Calculated properties

* ilmenite-type magnesium metagermanate: PBEsol formation enthalpy -2.22 eV/atom; vs experimental value: MgGeO3 (phase not stated): formation enthalpy = -1208.3 kJ/mol (298 K)
* ordered Ga$_{0.25}$In$_{0.75}$P$_{0.75}$Sb$_{0.25}$ (space group Cm, #8): optB88-vdW (remark: doubtful: it includes the strain energy of another functional's geometry) formation enthalpy -0.13 eV/atom
* GaGe$_{2}$P (space group I$\bar{4}$2d, #122): r2SCAN formation enthalpy -0.07 eV/atom
* RuWSiGe$_{3}$ (space group Amm2, #38): r2SCAN formation enthalpy 0.08 eV/atom
* CuMo$_{4}$Nb$_{3}$ (space group I4/mmm, #139): MS-B86bl (remark: doubtful: it includes the strain energy of another functional's geometry) formation enthalpy 0.13 eV/atom
* ordered Hf$_{0.5}$Zr$_{0.25}$Ti$_{0.25}$SSe (space group P1, #1): r2SCAN+D3(BJ) formation enthalpy -1.64 eV/atom
* ordered Hf$_{0.25}$Zr$_{0.75}$Br$_{2}$ (space group R3m, #160): SevenNet-0+D3(BJ) (machine-learned potential) formation enthalpy -1.50 eV/atom
* ordered InI$_{0.5}$Br$_{0.25}$Cl$_{0.25}$ (space group Cm, #8): HSE06 (remark: doubtful: it includes the strain energy of another functional's geometry) formation enthalpy -0.63 eV/atom
* rubidium niobate (RbNbO$_{3}$) (space group R3m, #160): SevenNet-l3i5 (machine-learned potential) formation enthalpy -2.37 eV/atom
* ordered MgS$_{0.6}$Te$_{0.4}$ (space group Imm2, #44): r2SCAN formation enthalpy -1.38 eV/atom
* MgKSb (space group P4/nmm, #129): SCAN (remark: doubtful: it includes the strain energy of another functional's geometry) formation enthalpy -0.68 eV/atom
* PbNiFe$_{2}$ (space group F$\bar{4}$3m, #216): PBEsol formation enthalpy 0.34 eV/atom
* Ag$_{3}$Mg (space group Pmmm, #47): OFR2 formation enthalpy -0.10 eV/atom
* Al$_{2}$Ga$_{3}$N$_{2}$P$_{3}$ (space group R3m, #160): PBEsol formation enthalpy -0.33 eV/atom
* ordered Rb$_{0.5}$Cs$_{0.5}$IS$_{3}$ (space group Pm, #6): PBEsol formation enthalpy -0.09 eV/atom
* HfBaP$_{2}$ (space group R$\bar{3}$m, #166): LDA formation enthalpy -1.17 eV/atom
* WTaS$_{3}$Se (space group P3m1, #156): revTPSS (remark: doubtful: it includes the strain energy of another functional's geometry) formation enthalpy -0.85 eV/atom
* KCs$_{2}$Br$_{3}$ (space group P$\bar{3}$m1, #164): PBEsol formation enthalpy -1.88 eV/atom
* Pb$_{3}$S$_{2}$Br$_{2}$ (space group C2/m, #12): PET-OMAD-S (machine-learned potential) formation enthalpy -0.74 eV/atom
* NbTaAl2 (space group Cmmm): PBEsol formation enthalpy -0.25 eV/atom
* Mg2Ru2P (space group P4/mbm): r2SCAN+SOC formation enthalpy -0.47 eV/atom
* RhHf$_{2}$ (space group P$\bar{3}$m1, #164): HSE06 formation enthalpy -0.43 eV/atom; vs experimental value: RhHf2 (Fd-3m): formation enthalpy = -201 kJ/mol (give or take 0.016)
* Al$_{3}$Cd$_{2}$Sr (space group P6/mmm, #191): optB88-vdW formation enthalpy -0.14 eV/atom
* Al$_{3}$Ga$_{4}$N$_{4}$As$_{3}$ (space group R3m, #160): PBEsol formation enthalpy -0.27 eV/atom